DFT results

compound, space group, case, measured, theory, volume [Å³/atom]
antiperovskite Ba₃SnO, "Pm3̄m, #221", +1.5% (001) biaxial strain, unstrained Ba3SnO (Pm-3m): volume 32.34 Å³/atom (diffraction), DFT-PBEsol, 31.9
MgCdZnSe₃, "P6₃mc, #186", pressurized to 6 GPa, -, DFT-PBEsol, 23.2
TaNb₂SiC₄, "P3m1, #156", "P3m1 ordering, 40% unlike pairs", -, DFT-r2SCAN, 13.2
MgBe2S3, Cc, -, -, DFT-PBEsol, 16.7
CoNi₃Se₄, "P4̄3m, #215", -0.5% (110) biaxial strain, -, DFT-r2SCAN, 18.5
LaFCl₂, "P6₃/mmc, #194", +1.6% (0001) biaxial strain, -, HSE06+D3, 25.0
Ca₂NdRuO₆, "Fm3̄m, #225", -, -, SevenNet-l3i5 (machine-learned potential), 14.9
C₁₀H₄N₂S₂, "P1̄, #2", -, "volume 12.78 Å³/atom (173 K, diffraction)", rVV10, 12.3
ordered Hf₀.₅Ti₂.₅GaO, "Amm2, #38", -, -, DFT-HSE06, 13.8
Cu₂ZnO₄, "I4₁/a, #88", -, -, DFT-PBEsol, 9.6
Hf₂Zr₂Al₃, "P6/mmm, #191", -, -, DFT-PBEsol, 19.0
epsilon-FeSi, -, -1.5% (110) biaxial strain, -, DFT-PBEsol, 10.5
Hf4ZrS6Se4, P3m1, -, -, rev-vdW-DF2, 23.2
C₂₀H₁₆Br₂, "P1̄, #2", pressurized to 1.5 GPa, "C20H16Br2 (P-1) at ambient pressure: volume 10.60 Å³/atom (133 K, diffraction)", rVV10, 9.4
V₄Ru₈Ga₃Si, "Pmmm, #47", -1% uniaxial deformation along [010], -, DFT-r2SCAN, 13.2
ZrS₂O₆, "P3̄m1, #164", -, -, DFT (LDA), 14.2